PET-OMat-S (machine-learned potential) gives orthorhombic ScNbSi2 (space group Pmn2_1) a G_VRH of 85.67 GPa, a VRH-averaged elastic modulus E of 212.1 GPa, a ν_H of 0.238, a longitudinal sound velocity v_l (polycrystalline) of 7.176 km s⁻¹, a shear sound speed (polycrystalline) of 4.207 km s⁻¹ and a Debye temperature (elastic) of 543.9 K.
PET-MAD-S 1.6 (machine-learned potential) predicts that HfSiC2 (space group R3m) has a G_VRH of 62.60 GPa, a VRH-averaged elastic modulus E of 165.9 GPa, a second-order elastic constant C11 of 277.7 GPa, a second-order elastic constant C12 of 84.11 GPa, a second-order elastic constant C13 of 92.21 GPa and a second-order elastic constant C33 of 334.8 GPa.
SevenNet-l3i5 (machine-learned potential) predicts that Sc2InGaO6 (space group R3) has a G_VRH of 68.11 GPa, a VRH-averaged elastic modulus E of 180.5 GPa, a second-order elastic constant C11 of 284.7 GPa, a second-order elastic constant C12 of 147.8 GPa, a second-order elastic constant C13 of 115.0 GPa and a second-order elastic constant C33 of 236.8 GPa.
MACE-MPA-0 (machine-learned potential) predicts that trigonal MnAsPO6 (space group P312) has a G_VRH of 73.04 GPa, a VRH-averaged elastic modulus E of 187.5 GPa, an ω_max(Γ) of the simulation cell of 736.0 cm^-1, a mixing enthalpy with respect to P-31m MnP2O6 and P-31m MnAs2O6 of -6.668 meV atom⁻¹, a ν_H of 0.283 and a longitudinal sound velocity v_l (polycrystalline) of 7.275 km s⁻¹.
LDA predicts that orthorhombic Si2SnGe (space group Pmm2) has a G_VRH of 49.86 GPa and a VRH-averaged elastic modulus E of 122.2 GPa.
PBEsol gives B1 zinc(II) oxide a G_VRH of 69.16 GPa, a VRH-averaged elastic modulus E of 184.8 GPa, a second-order elastic constant C11 of 255.2 GPa, a second-order elastic constant C12 of 153.3 GPa, a second-order elastic constant C44 of 84.90 GPa and a ν_H of 0.336. Measurements on ZnO (hexagonal, P63mc) find a Poisson's ratio of 0.358 (293 K, polycrystal average from single-crystal data). Measurements on ZnO (wurtzite, P63mc) find a Young's modulus of 124 GPa (Voigt average from measured single-crystal stiffnesses). Measurements on ZnO (zincite, P63mc) find a shear modulus of 46.8 GPa (298 K, isotropic average).
SevenNet-l3i5 (machine-learned potential) predicts that HgZn2O3 (space group Cm) has a G_VRH of 23.17 GPa, a VRH-averaged elastic modulus E of 64.46 GPa, an ω_max(Γ) of the simulation cell of 533.2 cm^-1, a ν_H of 0.391, a longitudinal sound velocity v_l (polycrystalline) of 4.192 km s⁻¹ and a shear sound speed (polycrystalline) of 1.774 km s⁻¹.
PET-MAD-S 1.6 (machine-learned potential) gives orthorhombic LiAgCl2 (space group Pmmn) a G_VRH of 14.15 GPa, a VRH-averaged elastic modulus E of 37.85 GPa, an ω_max(Γ) of the simulation cell of 275.0 cm^-1, a ν_H of 0.338, a longitudinal sound velocity v_l (polycrystalline) of 3.812 km s⁻¹ and a shear sound speed (polycrystalline) of 1.887 km s⁻¹.
r2SCAN+rVV10 predicts that cubic SnPb3Te4 (space group Pm-3m) has a G_VRH of 28.15 GPa, a VRH-averaged elastic modulus E of 69.97 GPa, an ω_max(Γ) of the simulation cell of 82.12 cm^-1, a ν_H of 0.243, a longitudinal sound velocity v_l (polycrystalline) of 3.275 km s⁻¹ and a shear sound speed (polycrystalline) of 1.908 km s⁻¹.
vdW-DF-cx predicts that cubic ZnTe (zinc telluride) (space group F-43m) has a G_VRH of 20.68 GPa, a VRH-averaged elastic modulus E of 54.38 GPa, a second-order elastic constant C11 of 66.56 GPa, a second-order elastic constant C12 of 40.05 GPa, a second-order elastic constant C44 of 27.87 GPa and a ν_H of 0.315. Measurements on it find a shear modulus of 23.4 GPa, a Young's modulus of 60 GPa (polycrystal, 298 K), a C11 of 71.3 GPa (cubic), a C12 of 40.9 GPa (cubic), a C44 of 31.2 GPa (cubic) and a Poisson's ratio of 0.3 (isotropic average of measured elastic constants).
MACE-MPA-0 (machine-learned potential) gives rocksalt scandium mononitride (space group Fm-3m) a G_VRH of 163.7 GPa, a VRH-averaged elastic modulus E of 381.8 GPa, a second-order elastic constant C11 of 384.1 GPa, a second-order elastic constant C12 of 94.14 GPa, a second-order elastic constant C44 of 177.4 GPa and a ν_H of 0.167.
PET-OMat-S (machine-learned potential) gives cubic Ta4CP3 (space group Pm-3m) a G_VRH of 80.48 GPa, a VRH-averaged elastic modulus E of 211.2 GPa and an ω_max(Γ) of the simulation cell of 389.7 cm^-1.
MACE-MPA-0 (machine-learned potential) gives Al2InNP2 (space group Pm) a G_VRH of 37.68 GPa, a VRH-averaged elastic modulus E of 99.50 GPa, an ω_max(Γ) of the simulation cell of 585.9 cm^-1, a mixing enthalpy with respect to Pm In3NP2 and Pm Al3NP2 of 36.12 meV atom⁻¹, a ν_H of 0.320 and an empirical-model Hv of 5.690 GPa.
MACE-MPA-0 (machine-learned potential) gives monoclinic NbMo (space group P2/m) a G_VRH of 65.91 GPa, a VRH-averaged elastic modulus E of 181.6 GPa, a ν_H of 0.377, a longitudinal sound velocity v_l (polycrystalline) of 6.002 km s⁻¹, a shear sound speed (polycrystalline) of 2.664 km s⁻¹ and a Debye temperature (elastic) of 348.9 K. In the lab, Nb0.5Mo0.5 (alloy, bcc, Im-3m) shows a Debye temperature of 380 K (calorimetric).
PET-OMat-S (machine-learned potential) gives tetragonal B8As4BiSb3 (space group I-4m2) a G_VRH of 87.84 GPa, a VRH-averaged elastic modulus E of 206.2 GPa, an ω_max(Γ) of the simulation cell of 685.9 cm^-1, a mixing enthalpy with respect to P-4m2 B2AsSb and P-4m2 B2AsBi of 2.411 meV atom⁻¹, a ν_H of 0.174 and a longitudinal sound velocity v_l (polycrystalline) of 6.056 km s⁻¹.
PET-MAD-S 1.6 (machine-learned potential) gives CaMg2AsN (space group C2/m) a G_VRH of 41.72 GPa, a VRH-averaged elastic modulus E of 99.33 GPa, an ω_max(Γ) of the simulation cell of 570.1 cm^-1, a ν_H of 0.190, a longitudinal sound velocity v_l (polycrystalline) of 6.282 km s⁻¹ and a shear sound speed (polycrystalline) of 3.885 km s⁻¹.